Compound & Symmetry & Case & Functional & Result & experiment \\
\hline
InGa₂P₂Sb & Imm2 & - & PET-OMat-S (machine-learned potential) & G_VRH 30.55 GPa; Young's modulus E in the Hill approximation 77.67 GPa; Poisson's ratio (Voigt–Reuss–Hill average) 0.271; Vickers hardness HV from an empirical formula 4.613 GPa; longitudinal sound velocity vl (polycrystalline) 4.513 km/s; polycrystalline transverse sound velocity 2.528 km/s & - \\
ordered CdTe₀.₅Se₀.₅ & P4̄m2 & (110) in-plane biaxial strain of -1.2% & DFT (PBEsol) & cell volume per atom 30.9 Å3/atom & - \\
ordered Ba₀.₅Sr₀.₅TiO₃ & P4/mmm & (100) in-plane biaxial strain of +1.2% & DFT (PBE) & c lattice constant 8.068 angstrom; ρ_calc 5.371 g/cm3; mean nearest-neighbour distance 2.157 angstrom; d_min(Ti–first shell) 1.971 angstrom; longest Ti–neighbour distance in the first coordination sphere 2.063 angstrom; strain component in the direction normal to (100) -0.800 % & - \\
B2 ruthenium aluminide & Pm3̄m & - & DFT (PBEsol) & ρ_calc 8.030 g/cm3; mean nearest-neighbour distance 2.581 angstrom; unit-cell edge length a 2.981 angstrom; ⟨d⟩ from the Ru site to its 8 NNs 2.581 angstrom & density 7.95 g/cm³ (B2), a = 2.992 Å (diffraction) \\